Computed values

With r2SCAN meta-GGA, we obtain for W2Ru3Al3 [P-6m2] (on the lattice of W2Ru3Ir3) a computed band gap of 0.00 eV.
Calculations on AgBiSeF2 [Cmcm] with PBE0+SOC yield a computed band gap of 3.26 eV.
With HISS, we obtain for Pb2HgSnSe4 [P2/m] a computed band gap of 0.00 eV.
Calculations on Ba4SeS5 [Cm] with r²SCAN+D3(BJ)-ATM yield a computed band gap of 2.10 eV.
Calculations on Ca2TeI2 [R-3m] (same cell size and shape as Sr2TeI2) with HSE06 hybrid DFT yield a computed band gap of 3.64 eV.
Calculations on CsRbK2Au2Bi2 [Pm] with HSEsol yield a computed band gap of 1.14 eV.
Calculations on ZnGeO3 (zinc metagermanate) [Amm2] (+2% axial strain in the [010] direction) with HSE06 hybrid DFT yield a computed band gap of 3.30 eV.
Calculations on MgBeZn2S4 [P3m1] with HISS+SOC yield a computed band gap of 4.51 eV.
Experiment gives TaN (ε, hexagonal, P-62m) at ambient pressure a band gap of 0 eV (a metal, no gap). With DFT (PBEsol), we obtain for ε-tantalum(III) nitride [P-62m] (external pressure of 8 GPa) a computed band gap of 0.00 eV.
With MS-B86bl, we obtain for AlTlBi2 [I-42d] a computed band gap of 0.00 eV.
Calculations on Na2CdSnCl6 [R3] with r²SCANh yield a computed band gap of 3.78 eV.
Measurements on LaBi2O4Cl (P21/c) find a band gap of 2.79 eV (powder, optical absorption edge). Calculations on LaBi2O4Cl [P4/mmm] with r2SCAN meta-GGA yield a computed band gap of 1.68 eV.
Calculations on AlPOTe2Se [P1] with mBEEF yield a computed band gap of 1.47 eV.
Calculations on La2Si3 [Imm2] with HSE06 hybrid DFT yield a computed band gap of 0.00 eV.
Calculations on WMo2Al [Ama2] with HSE06 hybrid DFT yield a computed band gap of 0.00 eV.
With r2SCAN meta-GGA, we obtain for In6PSb5 [C222] (+4.5% shear strain between [100] and [010]) a computed band gap of 0.00 eV.
With HSE06 hybrid DFT, we obtain for Ra2YSbO6 [Fm-3m] a computed band gap of 5.36 eV.
Calculations on Mg2BeHg3Se3Te3 [Cm] with HSE06 hybrid DFT yield a computed band gap of 0.96 eV.
Measurements on KO3Cl (P21/m) find a band gap of 8.0 eV (reflection and photoemission yield spectra). With HSE06 hybrid DFT, we obtain for high-pressure rhombohedral KO3Cl (remark: doubtful: it relaxed to a cell whose proportions differ from the given one's by over 8%) a computed band gap of 7.19 eV.
With DFT (PBEsol), we obtain for MgSeO4 (magnesium selenate) [I-4] a computed band gap of 4.20 eV.
Calculations on SrVF6 [R-3m] (+1% biaxial strain in the (11-20) plane) with r²SCANh yield a computed band gap of 2.27 eV.
With HSE06 hybrid DFT, we obtain for Cu3PO4 (cuprous phosphate) [P-43m] (remark: doubtful) a computed band gap of 1.20 eV.
Calculations on CdZnSi2Sb4 [I-4] with DFT-LDA yield a computed band gap of 0.51 eV.
With HSE06+D3(BJ), we obtain for Zr2TiS2Se4 [P-3m1] a computed band gap of 0.39 eV.
With mTASK, we obtain for Al4PAs2Sb [R3m] (external pressure of 1.5 GPa) a computed band gap of 1.37 eV.
Calculations on FeTaO4 [F222] with HISS yield a computed band gap of 4.40 eV.
Calculations on HfTi2Ru3Fe3Ge3 [Imm2] with SCAN0 yield a computed band gap of 2.48 eV.
Calculations on Zr3CoNi2Ga3 [P-62m] with HSE06 hybrid DFT yield a computed band gap of 0.00 eV.
With HSE06 hybrid DFT, we obtain for Hg4SSeTe2 [I-42m] (+2.4% axial strain in the [110] direction) a computed band gap of 0.00 eV.
With HSE06 hybrid DFT, we obtain for CaGeO2S [P4mm] a computed band gap of 1.13 eV.
Calculations on NbReSSe3 [P3m1] with rVV10 yield a computed band gap of 0.00 eV.
Calculations on P2OS2 [Cmc21] with HISS yield a computed band gap of 2.59 eV.